{"formula": "tetragonal tantalum tetratelluride", "sg": "P4/mcc", "xc": "PBEsol", "calculated band-gap energy [eV]": 0.0, "experiment": "band gap 0 eV (metallic, no gap)"}